At the DFT (r2SCAN) level, Sc2Te2Se (space group R-3m) shows an electronic part of the relative permittivity at the r²SCAN level of 11.03.

According to hybrid DFT (HSE06), BeCaPF (space group P4/nmm) has a hole Fermi surface complexity factor (HSE06) of 8.5, a hole mass m_h along the lowest-mass direction with the HSE06 hybrid functional of 0.36 mₑ, a HSE06 minimum direct VB1–VB2 splitting near the VBM of 0.04 eV, an assured hole Fermi surface complexity factor (HSE06) of 6.9 and an assured hole DOS mass m_dh calculated with the HSE06 hybrid functional of 1.91 mₑ.

At the hybrid DFT (HSE06) level, AlYBr6 (space group P-1) shows a theoretical smallest valence-to-conduction band separation at the same k-point of 4.41 eV.

According to DFT (r2SCAN), NiCo3Mn2 (space group Cmmm) has a shear modulus of 88 GPa and a modulus of elasticity in tension of 225 GPa.

At the r2SCAN+rVV10 level, the (013) surface plane of RuO2 (ruthenium dioxide) (space group Pnma) shows a surface formation energy of 1.43 J m⁻².

At the rev-vdW-DF2 level, PtSeCl (space group Pmmn) shows an E_exfol of 17.7 meV Å⁻².

According to DFT (r2SCAN), FeSc2 (space group P-1) has a density of 4.07 g/cc, a decomposition energy (negative if stable) of 108 meV atom⁻¹, a cohesion energy of 4.21 eV/atom and a density of states at the Fermi level of 0.64 per eV per atom.

According to r2SCAN+rVV10, NaAlSnP2 (space group R3m) has a shear modulus of 28 GPa and a modulus of elasticity in tension of 70 GPa.

According to DFT (r2SCAN), Nb10C7 (space group C2/m) has an enthalpy of formation of -0.61 eV/atom.

According to the study of a defect (r2SCAN+rVV10, along one configuration coordinate), cadmium on the indium site in SrIn2S4 (strontium indium sulfide) (space group Cccm) has a room-temperature spectral width of the acceptor emission of 0.38 eV and a HR factor of the defect of 22.3.

At the DFT (r2SCAN) level, Mn2GeO6 (space group Pbcn) shows a volume per atom of 9.1 A^3/atom.

At the DFT (r2SCAN) level, the (331) CuRu15Ti16 surface (space group Fm-3m) shows a surface formation energy of 2.85 J m⁻².

At the r2SCAN+U level, an interstitial hydrogen atom in AlCeCaGeO6 (space group R3) shows a relaxation volume of one H interstitial of 7.7 Å^3 and a change in total magnetic moment of the cell on adding one H atom of -3.98 μB.

At the DFT-PBEsol level, perovskite lanthanum scandate shows an enthalpy of formation of -3.61 eV/atom.

At the r2SCAN+rVV10 level, LiAlS2 (lithium aluminum disulfide) (space group R-3m) shows a bulk modulus K of 69 GPa.

According to DFT (r2SCAN), ThCo2NaN2 (space group P-4m2) has an enthalpy of formation of -0.49 eV/atom.

At the DFT (r2SCAN) level, Mo5N6 (space group P6_3/mcm) shows a shear modulus of 180 GPa and a modulus of elasticity in tension of 452 GPa.

At the DFT (r2SCAN) level, Al2Ag6Co (space group I4/mmm) (remark: the magnetic order is undecided) shows a largest local moment of 0.84 μB, a magnetization of 0.06 T, a spin polarization ratio at the Fermi energy (absolute value) of 4 % and an E(lowest non-FM order) − E(FM) of -1 meV per magnetic atom.

At the hybrid DFT (HSE06) level, LaYO3 (lanthanum yttrium oxide) (space group Ibca) shows an enthalpy of formation of -3.59 eV/atom.

At the DFT (r2SCAN) level, interstitial H in SrZrO3 (space group Pnma) shows a relaxation volume of one H interstitial of 5.5 Å^3.

According to r2SCAN+U, PaNi14Y16TlO56 (space group C2/m) has an enthalpy of formation of -2.32 eV/atom.

At the DFT (r2SCAN) level, Dy2O3 (space group Ia-3) shows a volume per atom of 14.9 A^3/atom. When Dy2O3 (Ia-3) is measured, the volume is 15.01 Å³/atom (diffraction).

At the r2SCAN+rVV10 level, the (111) surface of MgIr (space group Pm-3m) shows a surface formation energy of 2.04 J m⁻².

At the DD-r2SCANH with spin-orbit coupling level, ordered Cd0.5Zn0.5Te (space group P-4m2) shows a theoretical E_gap of 1.81 eV.

At the r2SCAN+rVV10 level, the (10-1) surface plane of Tl2WO4 (thallium tungstate) (space group P-1) shows an ionization potential (IP) of 5.59 eV.

At the the study of doping limits (r2SCAN, against HSE06's band edges) level, Mg2Si2AsP3 (space group C2) shows an n-type dopability limit below the conduction-band minimum (CBM) of -0.28 eV, an E_pin(p-type) − E_VBM of 0.31 eV and a larger of the n-type and p-type doping limits of 0.31 eV.

At the DFT (r2SCAN) level, δ-yttrium disilicate (space group Pnma) shows a volume per atom of 12.8 A^3/atom. In the lab, Y2Si2O7 (C2/m) shows a volume of 12.91 Å³/atom (100 K, diffraction).

According to r2SCAN+rVV10, KCdF3 (potassium cadmium fluoride) (space group Pnma) has a bulk modulus K of 58 GPa.

At the r2SCAN+U level, MoZr2O6 (space group P-1) shows a theoretical smallest valence-to-conduction band separation at the same k-point of 1.52 eV.

According to r2SCAN+rVV10, Pb4Zr3TiO12 (PZT 75/25) (space group I4mm) has a volume per atom of 14.0 A^3/atom.

According to r2SCAN+rVV10, Sn8Co (space group P-62m) has a volume per atom of 24.7 A^3/atom.

At the r2SCAN+rVV10 level, the (010) CoFeTa2GeSb surface (space group I2_12_12_1) (NSP calculation) shows a surface formation energy of 2.87 J m⁻².